DFT results

PBE0 predicts that Cr7C3 (Pnma) has an energy of formation of 0.30 eV/atom. In experiments on it, the formation enthalpy is -0.1546 eV/atom (298 K, adiabatic oxygen combustion calorimetry).

r²SCAN+D3 gives sodium sulphite (P-3, #147) a volume of 12.7 Å³/atom. In the lab, it shows a volume of 13.10 Å³/atom (diffraction).

r²SCANh predicts that columbite calcium metaniobate has an electronic permittivity of 4.18.

HSE06 gives TlCuSe2 (I-42d, #122) a computed band gap of 0.00 eV.

RPBE predicts that ferroelectric LiTaO3 (R3c) has an energy of formation of -2.56 eV/atom. Measurements on it find a formation enthalpy of -1416 kJ/mol (rhombohedral, powder, 298 K, oxide melt solution calorimetry with thermochemical cycle).

r²SCAN predicts that europium trifluoride (Pnma, #62) has a volume of 12.7 Å³/atom. In experiments on it, the volume is 12.74 Å³/atom (diffraction).

LAK gives Cr23C6 (Fm-3m, #225) a volume of 11.8 Å³/atom. Experiment gives it a volume of 10.41 Å³/atom (diffraction).

BEEF-vdW predicts that cubic CsPbCl3 (Pm-3m) has a lattice constant a of 5.783 Å. When it is measured, a = 5.605 Å (cubic).